With PBE, we obtain for orthorhombic CePtSi2 [No. 63] (-0.5% biaxial strain in the (100) plane) a DOS spin polarization near E_F of 51.31 %, a max. atomic spin moment m_s of 0.316 μB, an energy difference ΔE with respect to the unstrained lattice of 0.636 meV per atom and a mean in-plane stress σ_∥ (positive = tensile) of -1.132 GPa. In the lab, unstrained CePtSi2 (CeNiGe2-type orthorhombic, Cmcm) shows an ordered moment of 0.45 μB (powder, for Ce, 0.3 K, neutron diffraction). Calculations on trigonal HfCrN2 [No. 164] (on the lattice of HfMoN2) with PBE (remark: doubtful) yield a DOS spin polarization near E_F of 45.52 %. Calculations on orthorhombic HfTiV2O8 [No. 35] (+2.4% uniaxial strain along [100]) with PBE (remark: doubtful: the average over energy may be far from the value at the Fermi level itself, and can even change the other way) yield a DOS spin polarization near E_F of 94.53 %. With PBEsol, we obtain for cubic manganese disulfide (MnS2) [No. 205] (spins ferromagnetic) a DOS spin polarization near E_F of -94.60 % and a max. atomic spin moment m_s of 1.097 μB. In the lab, MnS2 (pyrite, Pa-3) shows an ordered moment of 5 μB (for Mn). Calculations on trigonal PdNi2 [No. 164] (+2% uniaxial strain along [0001], other dimensions held) with PBEsol (remark: doubtful) yield a DOS spin polarization near E_F of -76.77 %. Calculations on rhombohedral CoRu [No. 166] with LDA (remark: not the ground state; doubtful) yield a DOS spin polarization near E_F of 5.91 % and a max. atomic spin moment m_s of 0.490 μB. With WC, we obtain for monoclinic VRu2NiSi4 [No. 6] (on the lattice of HfRu2NiSi4) a DOS spin polarization near E_F of 31.18 % and a max. atomic spin moment m_s of 0.841 μB. Calculations on tetragonal Sr2ZrRuO6 [No. 87] (-4.5% biaxial strain in the (001) plane, other dimensions held) with r2SCAN yield a DOS spin polarization near E_F of -100 %, a max. atomic spin moment m_s of 1.438 μB and a mean in-plane stress σ_∥ (positive = tensile) of -21.66 GPa.